Simulation summary

With HSE06+D3, we obtain for a 2D slab of Ga₂Se₅ (space group C2/m) (1 ML) a calculated bandgap of 2.33 eV. With GW (G0W0 from r2SCAN), we obtain for a 2D slab of WMoS₃Se (space group Cm) (1 ML) a calculated minimum direct energy gap of 2.570 eV. With r²SCAN, we obtain for the (100) surface of Pb3Sn2SSe4 (space group I4/mmm) (6.4 Å film) (remark: doubtful) an electron work function of 4.02 eV. Calculations on a 2D slab of In₂Sb₄Se₄Te₅ (space group Cm) (1 ML) with MGGAC yield an E_vac − E_CBM of 4.75 eV. With LDA, we obtain for A15 Mo₃Ir a density of states within about 0.4 eV of the Fermi energy of 1.101 states/eV per atom. Calculations on In₄Sn₅ (space group C2/m) with PBEsol yield a lowest zone-center optical phonon frequency (negative if imaginary) of 35.47 cm^-1. With r2SCAN+rVV10, we obtain for MoW₃O₈F₈ (space group Imm2) a mean atomic volume of 12.4 Å³ per atom. With B1WC, we obtain for a neutral O vacancy in Ba3OS2 (space group P-3m1) (24-atom cell) (remark: doubtful: the moment doesn't fit the electron count, so bands are partly filled on this k-mesh) a calculated widest gap in the density of states around E_F of 1.529 eV, a calculated highest occupied to lowest unoccupied eigenvalue gap of 0.000 eV, a total spin magnetic moment of the cell of 1.5 μ_B and a largest local spin magnetic moment μ_spin of 0.024 μ_B. Calculations on a (100)-oriented InGa₄As₄Sb surface (space group Imm2) (film 8.3 angstroms in thickness) with PBEsol+D3 (remark: doubtful: it includes the strain energy of another functional's geometry) yield an E_surf of 0.78 J m⁻². Calculations on HfTi4Se8Te2 (space group P-3m1) with rev-vdW-DF2 yield a density of states within about 0.4 eV of the Fermi energy of 0.436 states/eV per atom. Calculations on NiV₂Se₄ (space group P1̄) with AM05 yield a calculated bandgap of 0.00 eV. Calculations on neutral V_Mo (next to 4 Al, 9 Mo and 1 Ti) in TiMo₅Al₂ (space group R3̄m) (32-atom supercell, elemental reference states) with SOGGA11 (remark: doubtful: it includes the strain energy of another functional's geometry) yield a formation energy E_f of -0.41 eV. With PBEsol, we obtain for orthorhombic perovskite potassium trifluoromanganate (space group Pnma) (remark: not the ground state) a largest local spin magnetic moment μ_spin of 4.349 μ_B. When it is measured, the ordered moment is 4.8 μB (for Mn, give or take 0.2, at 10 K, by neutron diffraction, on a powder). With MACE-MPA-0 (machine-learned potential), we obtain for Rh3CuGa4 (space group I4/mmm) (remark: doubtful: it relaxed to a cell whose proportions differ from the given one's by over 8%; without LO-TO splitting) a highest-frequency Γ mode without LO–TO splitting of 198 cm^-1. With PBEsol, we obtain for a neutral Rh vacancy (10-fold site) in La3Rh9B2Ge (space group P-3m1) (30-atom cell) a density of states within about 0.4 eV of the Fermi energy of 0.516 states/eV per atom. Calculations on a (100)-oriented HfVGe surface (space group P4/nmm) (film 3.7 angstroms in thickness) with HSE06 yield an electron work function of 3.87 eV. With r²SCAN, we obtain for BaPb₄Te₄S (space group Immm) (remark: doubtful) a m_h* (harmonic average over directions) of 0.269 m_0. Calculations on S substituting for O in Na2TlPO4 (space group I-42m) (1 in 16) with OFR2 yield a calculated widest gap in the density of states around E_F of 3.122 eV and a calculated highest occupied to lowest unoccupied eigenvalue gap of 3.122 eV. With PET-OMat-S (machine-learned potential), we obtain for Mo₃Cr₄ (space group I4/mmm) an arithmetic mean of the Voigt and Reuss shear moduli of 97.45 GPa, a Hill-averaged Young's modulus of 256.1 GPa, a C11 of 405.7 GPa, a C12 of 129.6 GPa, a C13 of 146.1 GPa and a C33 of 412.4 GPa. With PBEsol, we obtain for neutral Te_Se (site 4 of 4) in Pb₆SSe₄Te (space group P1) (36-atom host supercell) a mean outward NN displacement Δr around the defect of 0.092 angstrom and a maximum atomic displacement in the host lattice of 0.127 angstrom. With HISS+SOC, we obtain for a (100)-oriented HgZn₄S₃Se₂ surface (space group Imm2) (film 7.9 angstroms in thickness) a calculated minimum direct energy gap of 2.834 eV. Calculations on a (101̄1)-oriented LaAl₂C₂ surface (space group P3̄m1) (film 5.5 angstroms in thickness) with r²SCAN yield an average nearest-neighbor distance of 2.145 angstrom, a slab thickness between the outermost nuclei of 3.759 angstrom and a shortest interatomic distance of 1.968 angstrom. With HSE06+D3(BJ), we obtain for BiSb₃Se₄Cl₄ (space group Cm) a mean atomic volume of 27.8 Å³ per atom. Calculations on Ca₂Y₄Au₄ZnAgIn₆ (space group Imm2) with r2SCAN+SOC yield a heat of formation of -0.76 eV atom⁻¹.